According to PBE, diamond-cubic germanium has a volume of 24 Å³ per atom. Measurements on it find a volume of 22.64 Å³/atom (298 K, diffraction).
According to PBE0, zinc-blende GaN in F-43m has a volume of 11 Å³ per atom. Measurements on GaN (P63mc) find a volume of 11.52 Å³/atom (diffraction).
According to PBE, SeO2 in P42/mbc has a formation energy of -0.7 eV per atom. In experiments on it, the formation enthalpy is -225.4 kJ/mol (tetragonal, 298.15 K).
At the HSE06 level, alpha-potassium acid fluoride shows a lattice constant a of 5.690 Å and a lattice constant c of 6.852 Å. As measured, it has a = 5.681, c = 6.824 Å (tetragonal).
According to r2SCAN+D3, rocksalt europium sulphide (remark: the same as its TO mode, since it is a metal in this method) has a LO phonon at Γ of 205 cm⁻¹. Experimentally, it has a zone-centre LO phonon of 278 cm⁻¹ (cubic, 2 K, IR measurement).
According to CAM-B3LYP, h-yttrium manganate in P63cm (at the r2SCAN+U geometry) has a computed least direct gap of 5.88 eV. In the lab, YMnO3 (P63cm) shows an optical gap of 1.28 eV (hexagonal, single crystal, 298 K, absorption edge).
At the r2SCANh level, cubic CeRh3 in Pm-3m shows a lattice constant a of 4.016 Å. When it is measured, a = 4.023 Å (diffraction).
According to RPBE, orthorhombic K2AgVS4 in Fddd has a volume of 30 Å³ per atom. Experimentally, it has a volume of 26.18 Å³/atom (diffraction).
At the r2SCAN level, tetragonal Mn2Sb in P4/nmm shows a formation energy of -0.2 eV per atom. When it is measured, the formation enthalpy is -27 kJ/mol (give or take 0.015, at 298 K, by direct synthesis calorimetry).
At the optB86b-vdW level, tetragonal Na3MoO4Cl in P4/nmm shows a lattice constant a of 7.493 Å and a lattice constant c of 5.323 Å. Experimentally, it has a = 7.494, c = 5.341 Å (296 K, diffraction).
At the HSE06+D3 level, brucite MDH in P-3m1 (remark: of the electrons alone, at long wavelengths) shows a refractive index of 1.57 and a birefringence of 0.00743. Measurements on it find a refractive index of 1.58 (brucite, at 589 nm) and a size of the birefringence of 0.02 (brucite, single crystal, at 589 nm).
At the RPBE level, rutile ZnF2 in P42/mnm shows a static dielectric constant of 10.
At the B3LYP level, cubic TmZn in Pm-3m shows a lattice constant a of 3.551 Å. In experiments on it, a = 3.514 Å (diffraction).
At the r2SCAN+D4 level, tetragonal lithium gadolinium tetrafluoride (LiGdF4) in I41/a (remark: in its own antiferromagnetic order) shows a net magnetic moment of 0.0 μB per atom.
At the vdW-DF-cx level, C15 HfCo2 in Fd-3m shows a lattice constant a of 6.777 Å. Experimentally, it has a = 6.896 Å (C15, 298 K).
At the PBE0 level, hemimorphite (Zn4Si2O7(OH)2·H2O) shows a computed least direct gap of 6.18 eV.
According to r2SCAN0, A15 trimolybdenum silicide in Pm-3n has a volume of 14 Å³ per atom. Measurements on it find a volume of 14.58 Å³/atom (diffraction).
According to r2SCAN0, m-lanthanum orthoniobate (remark: of the electrons alone, at long wavelengths) has a refractive index of 2.00 and a birefringence of 0.0853. When it is measured, the refractive index is 2.094 (fergusonite, single crystal, middle principal value).
At the LDA level, Rb2CuVS4 in Fddd shows a formation energy of -1.1 eV per atom.
At the RPBE level, orthorhombic caesium tin iodide (CsSnI3) in Pnma shows a lattice constant a of 9.103 Å, a lattice constant b of 12.818 Å and a lattice constant c of 8.990 Å. Measurements on it find a = 10.35, b = 4.763, c = 17.684 Å (300 K, diffraction, on the paper's own axes).
According to r2SCAN, Ruddlesden-Popper Sr2TiO4 in I4/mmm (remark: the highest of several in any direction) has a LO phonon at Γ of 723 cm⁻¹.
According to G0W0 and the Bethe-Salpeter equation, for the lowest exciton, which may be dark or indirect, K3B6O10Cl in R3m (on the r2SCAN structure) has a computed optical gap of 7.72 eV.
According to optB88-vdW, monoclinic Bi7O5F11 in C2 has a lattice constant a of 13.551 Å, a lattice constant b of 5.567 Å, a lattice constant c of 9.252 Å and a cell angle β of 95.89 degrees. Experimentally, it has a = 13.524, b = 5.529, c = 9.189 Å (293 K, powder X-ray diffraction, on the paper's own axes).
According to BLYP, cubic Laves phase NbCr2 has a bulk modulus of 209 GPa. Measurements on it find a bulk modulus of 229.4 GPa (experiment quoted from Chu et al. 1995).
At the r2SCANh level, diamond cubic elemental silicon shows a computed least direct gap of 3.24 eV. When it is measured, the smallest direct gap is 3.4 eV (diamond, approximate).
At the r2SCANh level, α-germanium(II) telluride in R3m shows a formation energy of 0.0 eV per atom. In experiments on it, the formation enthalpy is -33.5 kJ/mol.
According to PBEsol, monoclinic sodium nickel dioxide (remark: in its own antiferromagnetic order) has a net magnetic moment of 0.0 μB per atom.
At the rVV10 level, diaoyudaoite (sodium β-alumina) shows a volume of 11 Å³ per atom. When it is measured, the volume is 10.53 Å³/atom (diffraction).
According to r2SCAN+D3, tetragonal CoGa3 in P42/mnm has a formation energy of -0.2 eV per atom. In the lab, it shows a formation enthalpy of -117.6 kJ/mol, or -0.3047 eV/atom (powder, 298 K, direct synthesis calorimetry).
According to HSEsol, GdFe3(BO3)4 in R32 has an isotropic shear modulus of 60.2 GPa, an isotropic Young's modulus of 164 GPa, an isotropic Poisson's ratio of 0.358, an elastic constant C11 of 356 GPa, an elastic constant C12 of 204 GPa and an elastic constant C13 of 119 GPa.
At the HSE06 with spin-orbit coupling level, cubic caesium lead chloride in Pm-3m (structure relaxed with r2SCAN+rVV10) shows a computed band gap of 1.4 eV.
According to vdW-DF2, rocksalt lithium bromide in Fm-3m has a bulk modulus of 26 GPa. In the lab, it shows a bulk modulus of 23.8 GPa (rocksalt, 293 K).